* Y₅Nb₂O₁₂ (space group C2/m): DFT (PBEsol) V/N 13.2 Å^3/atom
* C₇H₄BrNO (space group P2₁), under 4 GPa: HSE06+D3 V/N 9.8 Å^3/atom; vs experimental value: C7H4BrNO (P21) at ambient pressure: volume 11.71 Å³/atom (100 K, diffraction)
* Ga₃Al₃Sb₂PAs₃ (space group Cm), -3% [100] uniaxial strain: DFT (PBEsol) V/N 23.8 Å^3/atom
* Ag₄Pt (space group R3̄m): BEEF-vdW V/N 17.8 Å^3/atom
* Rb₂TeCl₄Br₂ (space group I4/mmm): vdW-DF3-opt1 V/N 30.3 Å^3/atom
* Mn₂GeAl (space group P4/mmm): DFT-LDA V/N 11.8 Å^3/atom
* HfTiMoPd (space group P4mm), +1.2% isotropic strain within the (001) plane: PET-OMat-S (machine-learned potential) V/N 17.3 Å^3/atom
* Cd₃W₂N₆ (space group I4/mmm): r2SCAN meta-GGA V/N 13.2 Å^3/atom
* SrBaHfVO6 (space group F-43m): DFT (PBEsol) V/N 12.7 Å^3/atom
* ecandrewsite (zinc metatitanate), +1% isotropic strain within the (0001) plane: MACE-MPA-0 (machine-learned potential) V/N 10.9 Å^3/atom
* NbRu₈ (space group I4/mmm): DFT (PBEsol) V/N 13.8 Å^3/atom
* Li2MnSiSe4 (space group I-42m), +1.5% biaxial strain in the (001) plane: PET-OMat-S (machine-learned potential) V/N 23.8 Å^3/atom
* PdNi2In (space group P4/mmm), +1% biaxial strain in the (001) plane: DFT (PBEsol) V/N 13.7 Å^3/atom
* Ta₂VFe₃ (space group R3̄m), +1.5% isotropic strain within the (0001) plane: DFT-LDA (remark: doubtful) V/N 12.7 Å^3/atom
* Sr₂Pd₃ZnGe₄ (space group P4̄m2), -0.5% [001] uniaxial strain: r2SCAN meta-GGA V/N 19.8 Å^3/atom
* Mg6CdAl (space group P4/mmm): DFT (PBEsol) V/N 21.0 Å^3/atom
* TiPt₂S₆ (space group P3̄1m): r2SCAN+rVV10 V/N 19.7 Å^3/atom
* zirconium(IV) sulfide (ZrS₂) (space group R3̄m): rev-vdW-DF2 V/N 23.0 Å^3/atom
* CaBi₂HfO₆ (space group R3): r2SCAN meta-GGA V/N 14.9 Å^3/atom
* BeCd₆Te₇ (space group R3): DFT (PBEsol) V/N 31.8 Å^3/atom
* Ta₆CrOsRu₄ (space group Immm), under 6 GPa: HSE06 hybrid DFT V/N 15.1 Å^3/atom
* C₆H₁₄Te₅ (space group C2), under 3 GPa: PET-OMat-S+D3(BJ) (machine-learned potential) V/N 11.6 Å^3/atom
* La₃Rh₄Ge₄ (space group Immm), +3% isotropic strain within the (001) plane: r2SCAN meta-GGA V/N 21.1 Å^3/atom
* Fe4Ir8In3Ga (space group Pm-3m): DFT (PBEsol) V/N 14.5 Å^3/atom